DFT (PBEsol) run on Ga2ZnAgLa in I-4m2 finished: density of electronic states g(E) within roughly 0.2 eV on either side of the Fermi level = 0.380 states/eV per atom, arithmetic mean of the Voigt and Reuss shear moduli = 45.60 GPa, Hill Young's modulus E_H = 116.2 GPa, second-order elastic constant C11 = 149.8 GPa, second-order elastic constant C12 = 37.12 GPa, second-order elastic constant C13 = 67.27 GPa
DFT (PBEsol) run on Al7Co in Fm-3m, at the lattice parameters of CoPd7 (remark: without LO-TO splitting) finished: highest-frequency Γ mode without LO–TO splitting = 424 cm-1
DFT-LDA run on RbYS2 in R-3m, on the lattice of CsYS2 finished: calculated E_g (direct) = 2.470 eV
DFT (PBEsol) run on PtAg5 in P-6m2 finished: cell volume per atom = 16.3 Å³/atom
TASK run on Sr2CN2BrI in Cm finished: calculated VBM–CBM gap = 6.17 eV
PET-MAD-S 1.6 (machine-learned potential) run on Al in Im-3m finished: total energy with respect to the face-centered cubic phase = 112.4 meV per atom
TM run on AlZn2Ag in I-4m2 finished: density of electronic states g(E) within roughly 0.2 eV on either side of the Fermi level = 0.309 states/eV per atom, mean carrier speed at the Fermi energy = 11.25 10⁵ m/s
r2SCAN+D3(BJ)-ATM run on Pt2KCs3H4 in P-4m2 finished: lowest ω_opt(Γ) (< 0 if imaginary) = 17.37 cm-1, mean clamped-ion dielectric constant = 3.405, long-wavelength index of refraction (isotropic average) = 1.845
HSE06 hybrid DFT run on PdIr2Y3 in P4/mmm (remark: doubtful) finished: density of electronic states g(E) within roughly 0.2 eV on either side of the Fermi level = 0.418 states/eV per atom
HSE06 hybrid DFT run on AlTi5C2 in P-6m2, at the lattice parameters of Zr5AlC2 finished: density of electronic states g(E) within roughly 0.2 eV on either side of the Fermi level = 0.432 states/eV per atom
PET-OMAD-S (machine-learned potential) run on AlZnLu in Imma finished: arithmetic mean of the Voigt and Reuss shear moduli = 51.76 GPa, Hill Young's modulus E_H = 128.3 GPa, polycrystalline Poisson's ratio ν (Hill average) = 0.239, longitudinal wave speed c_L in a polycrystal = 4.285 km/s, polycrystalline shear wave velocity = 2.508 km/s, θ_D from elastic constants = 316.0 K
PET-MAD-S 1.6 (machine-learned potential) run on Si6GeCSn4 in C2, under biaxial strain of -1.2% in the (001) plane (remark: without LO-TO splitting) finished: highest-frequency Γ mode without LO–TO splitting = 605 cm-1
GAM run on CdHgBeTe3 in Imm2 finished: lowest ω_opt(Γ) (< 0 if imaginary) = 24.07 cm-1
r2SCAN meta-GGA run on HgAg2Cl2Br2 in C2, +3.38% [001]/[010] shear strain finished: strain energy per atom = 0.433 meV per atom, shear stress τ = 0.137 GPa
PBEsol+D3(BJ) run on ZnCAs2 in R-3m finished: cell volume per atom = 19.7 Å³/atom
PBEsol+SOC run on NiAuO2 in R-3m finished: density of electronic states g(E) within roughly 0.2 eV on either side of the Fermi level = 0.560 states/eV per atom, largest local magnetic moment (spin contribution) = 0.739 Bohr magnetons, largest single-atom μ_orb (magnitude) = 0.059 Bohr magnetons
PET-MAD-S 1.6+D3(BJ) (machine-learned potential) run on Zn2HgCdSe4 in Cm, uniaxially strained by +2% along [100], zero transverse strain finished: lowest ω_opt(Γ) (< 0 if imaginary) = 26.42 cm-1
r2SCAN meta-GGA run on Al6GaP4As3 in R3m, under biaxial strain of +2% in the (11-20) plane finished: calculated VBM–CBM gap = 1.57 eV
HSE06 hybrid DFT run on SrAg2Ga in R-3m (remark: without LO-TO splitting) finished: highest-frequency Γ mode without LO–TO splitting = 164 cm-1
DFT (PBEsol) run on Co5Li in P4/mmm finished: polycrystalline shear wave velocity = 3.077 km/s, θ_D from elastic constants = 460.9 K
r2SCAN meta-GGA run on velikite (SnHgCu2S4) (remark: doubtful) finished: lattice thermal conductivity parallel to c (300 K) = 1.604 W/m-K
vdW-DF-cx run on RhNb3 in Fm-3m finished: cell volume per atom = 16.6 Å³/atom [measured: RhNb3 (Pm-3n): volume 16.73 Å³/atom (diffraction)]
EV93 run on BaCu3O4 in Cmmm finished: density of electronic states g(E) within roughly 0.4 eV on either side of the Fermi level = 0.186 states/eV per atom, spin polarization ratio near the Fermi energy = 15.65 %, largest local magnetic moment (spin contribution) = 0.428 Bohr magnetons
DFT (PBEsol) run on Al2GaInSb4 in P-4m2 finished: polycrystalline shear wave velocity = 2.327 km/s, θ_D from elastic constants = 247.2 K
DFT (PBEsol) run on Zr3Ti6CN2 in C2/m, +2.4% biaxial strain in the (001) plane, other dimensions held finished: density of electronic states g(E) within roughly 0.4 eV on either side of the Fermi level = 0.745 states/eV per atom, strain energy per atom = 17.11 meV per atom, ⟨σ_∥⟩ (tension positive) = 7.232 GPa
DFT (PBEsol) run on Mg6Ni3RhCo2 in Immm finished: lowest ω_opt(Γ) (< 0 if imaginary) = 71.92 cm-1
HSE06 hybrid DFT run on aluminum orthotantalate in C2/c finished: calculated E_g (direct) = 5.049 eV
HSE06 hybrid DFT run on AlBAs2 in P-4m2 finished: calculated E_g (direct) = 1.444 eV
EAM (force field) run on Pd2Ta3 in I4/mmm, under biaxial strain of -2% in the (001) plane (remark: without LO-TO splitting) finished: highest-frequency Γ mode without LO–TO splitting = 168 cm-1
LAK run on caesium tetrachloropalladate(II) in P4/mmm finished: calculated E_g (direct) = 1.978 eV
DFT (PBEsol) run on Al6As5Sb in C222, at 1 GPa finished: cell volume per atom = 23.6 Å³/atom
DFT-LDA run on zirconium orthogermanate in Cmmm, -2.25% equibiaxial strain in (010), other strain components zero finished: strain energy per atom = 25.29 meV per atom, ⟨σ_∥⟩ (tension positive) = -17.34 GPa